Compound & Space group & Case & Method & Computed bandgap [eV] & observed \\
\hline
MgZn7O8 & Cm & - & HSE06 hybrid DFT & 2.80 & - \\
Zr2CuSb3 & P-4m2 & - & HSE06 hybrid DFT & 0.00 & - \\
SrCu16Be7SnSi7Te32 & P-42m & - & r2SCANh & 0.76 & - \\
Pb2SnO4 & P42/mbc & start: r²SCAN & GW (G0W0@r2SCAN) & 3.82 & - \\
CdAl4As2S4 & C222 & - & HSE06 hybrid DFT & 2.55 & - \\
α-chromic oxide & - & - & r2SCAN meta-GGA & 2.58 & band gap = 3.4 eV \\
gamma-indium(II) selenide & R3m & - & HSE06 hybrid DFT & 1.15 & band gap = 1.35 eV (layered bulk crystal, polytype not specified, optical transmission) \\
Nb3VWReB4 & Pm & - & r2SCAN meta-GGA & 0.00 & - \\
NaY2OF5 & I-4m2 & - & HSE06 hybrid DFT & 7.69 & - \\
VO2F (vanadium dioxide fluoride) & P212121 & - & r2SCAN+rVV10 & 1.78 & - \\
Ta7C8 & Fm-3m & - & r2SCAN meta-GGA & 0.00 & - \\
SnB2O4 & Pbcn & - & HSE06 hybrid DFT & 3.35 & - \\
α-gallia & R-3c & - & HSE06 hybrid DFT & 4.64 & band gap = 5.1 eV (α, corundum) \\
CaPdF4 & I4/mcm & - & HSE06 hybrid DFT & 3.43 & - \\
Gd7ZrTa8O32 & C2 & - & HSE06 hybrid DFT & 0.71 & - \\
Li3(CO3)(OH) & P21/c & - & HSE06+D3 & 7.37 & - \\